Calculations on Mg3Zr4N7 (R3m) with DFT-r2SCAN yield a rigidity modulus of 77 GPa and a modulus of elasticity in tension of 202 GPa.
With DFT-HSE06, we obtain for CsLi4AlAs2S (Ibam) a computed min. direct gap of 2.17 eV and a computed energy gap including spin-orbit interaction of 2.09 eV.
With DFT-r2SCAN, we obtain for the Zr4C3N(01-18) surface (R-3m) (remark: on (01−18), O next to Zr, H to C) a r2SCAN energy of H2O fragments coadsorbed on neighboring sites of -1.43 eV.
Calculations on PdPtTlIn (Cmcm) with DFT-PBEsol yield a D_calc of 13.75 g cm⁻³, a decomposition energy (negative if stable) of 83 meV/atom and a DOS at EF of 0.32 per eV per atom.
Calculations on PbZr2O6 (P2_1/c) with DFT-r2SCAN yield a net magnetic moment μ of 0.00 μB/atom.
Calculations on Ba2NiNbO6 (P6_3mc) with r2SCAN+U yield an incompressibility of 140 GPa.
Calculations on SrLaAlTiO6 (P4mm) with DFT-r2SCAN yield a D_calc of 5.77 g cm⁻³, a decomposition energy (negative if stable) of 15 meV/atom and a cohesion energy of 6.63 eV per atom.
With DFT-r2SCAN, we obtain for AgMo2O6 (Pm) a heat of formation of -1.76 eV per atom.
Calculations on the (010) surface of M-type GdTaO4 (C2/c) with DFT-r2SCAN yield an ionization potential (IP) of 7.66 eV.
With r2SCAN+rVV10, we obtain for SiSF2 (Amm2) a mean atomic volume of 17.5 Å3/atom.
Calculations on LaMoSbO6 (P21/m) with DFT-r2SCAN yield a decomposition energy (negative if stable) of 40 meV/atom.
Calculations on B-holmia with DFT-r2SCAN yield a rigidity modulus of 74 GPa and a modulus of elasticity in tension of 193 GPa. Experiment gives Ho2O3 (Ia-3) a shear modulus of 65.5 GPa (extrapolated to zero porosity, at room temperature, by sonic resonance, on a polycrystal) and a Young's modulus of 175 GPa (powder, sonic resonance).